First-principles data

With GFN1-xTB (tight binding), we obtain for rock-salt vanadium nitride an average volume per atom of 8.3 Å³ per atom. Experimentally, it has a volume of 8.79 Å³/atom (diffraction).
With DFT-PBE, we obtain for GeO6Si2 (space group #5) (-1.5% strain applied along the [100] axis) an average volume per atom of 13.5 Å³ per atom.